Computed values

Task: estimate the GGA-PBEsol result for WMoN2 (P3m1) (-0.75% biaxial strain in the (11-20) plane).
Answer: calculated energy band gap 0.00 eV

Q: What does GW (G0W0@PBE) give for ZrCl$_4$ (zirconium tetrachloride) (P2/c, #13)?
A: The calculated energy band gap is 5.92 eV.

Task: estimate the DFT-LDA result for Li$_2$AgIn (F$\bar{4}$3m, #216).
Answer: calculated energy band gap 0.00 eV

Task: estimate the r2SCAN+rVV10 result for a nanosheet of MoSeTe.
Answer: calculated energy band gap 0.00 eV

Q: What does GGA-PBE give for ScTaO$_4$ (scandium tantalate) (P$\bar{4}$m2, #115)?
A: The calculated energy band gap is 2.62 eV.

Task: estimate the rSCAN result for CuInTe$_2$ (copper indium telluride) (R$\bar{3}$m, #166).
Answer: calculated energy band gap 0.00 eV
As measured, CuInTe2 (I-42d) has a band gap of 0.95 eV.

Task: estimate the PBE0@PBE result for a sheet of GeSb2SeTe3 (+1% uniaxial strain along a shortest lattice vector).
Answer: calculated energy band gap 1.59 eV

Task: estimate the rev-vdW-DF2 result for In$_3$Ge$_2$ (R$\bar{3}$m, #166).
Answer: calculated energy band gap 0.00 eV

Q: What does GW (G0W0@PBE) give for antifluorite rubidium selenide (+2.4% biaxial strain in the (110) plane)?
A: The calculated energy band gap is 3.15 eV.

Task: estimate the HSEsol result for Zn$_3$TeO$_6$ (zinc orthotellurate) (R3, #146).
Answer: calculated energy band gap 3.03 eV

Q: What does PBE+D3(BJ) give for ordered AlSe$_{0.5}$S$_{0.5}$ (P$\bar{6}$m2, #187) (at 1 GPa)?
A: The calculated energy band gap is 1.16 eV.

Q: What does DFT-LDA give for CaGaGeH (P3m1) (+2% biaxial strain in the (0001) plane, other dimensions held)?
A: The calculated energy band gap is 0.17 eV.

Task: estimate the HSE result for BN (boron nitride) (F$\bar{4}$3m, #216) (+2.4% uniaxial strain along [110], other dimensions held).
Answer: calculated energy band gap 5.62 eV
Experiment gives unstrained BN (zincblende, F-43m) a band gap of 6.4 eV (300 K).

Q: What does DFT-LDA give for PtNi$_3$Ge$_4$ (R3, #146)?
A: The calculated energy band gap is 0.00 eV.

Q: What does GW (G0W0@PBE) give for wurtzite ZnO (P63mc)?
A: The calculated energy band gap is 1.78 eV.
Experimentally, ZnO (P63mc) has a band gap of 3.37 eV (powder, 10 K, photoluminescence).

Q: What does GLLB-SC give for Sc$_2$AlN$_3$ (Immm, #71) (+4.5% shear strain between [001] and [100])?
A: The calculated energy band gap is 1.97 eV.